| formula | symmetry | case | functional | total magnetic moment per atom [μ_B/atom] | expt. |
|---|---|---|---|---|---|
| B2 NiAl | Pm-3m | on the lattice of IrAl | LDA+SOC | 0.0 | - |
| Al2 Co1 Cu1 | P3m1, No. 156 | - | GGA-PBE | 0.3 | - |
| F6 K2 Mn1 Na1 | I4/mmm, No. 139 | -2.4% biaxial strain in the (001) plane | GGA-PBE | 0.4 | - |
| O9 Ru2 Sn1 Sr3 | Cmmm, No. 65 | - | GGA-PBE | 0.3 | - |
| rhombohedral chromic chloride | - | -0.75% uniaxial strain along [11-20] | vdW-DF-C09 | 0.8 | unstrained CrCl3 (rhombohedral low-temperature phase, R-3): saturation moment per atom 0.75 μB (in a saturating field, 2 K, magnetization) |
| As2 Mn1 Nb1 | P-3m1, No. 164 | +2% biaxial strain in the (0001) plane, other dimensions held | GGA-PBEsol | 0.6 | - |
| Cu3 Mn1 Ni4 | I4/mmm, No. 139 | +1.5% biaxial strain in the (001) plane | DFT-LDA | 0.6 | - |
| Al2 Mn1 Pb2 Re1 | P-4m2, No. 115 | - | rSCAN | 0.5 | - |
| double perovskite strontium nickel molybdate | I4/m, No. 87 | - | GGA-PBEsol | 0.2 | - |
| Mn6Pd7Al13 | R-3 | - | GGA-PBE | 0.6 | - |
| Mn2 S4 Sn1 | Cmmm, No. 65 | +2.4% biaxial strain in the (001) plane, other dimensions held | r2SCAN meta-GGA | 0.0 | - |
| Pb2FeNbO6 | P4/mmm | -1% biaxial strain in the (100) plane | GGA-PBE | 0.4 | - |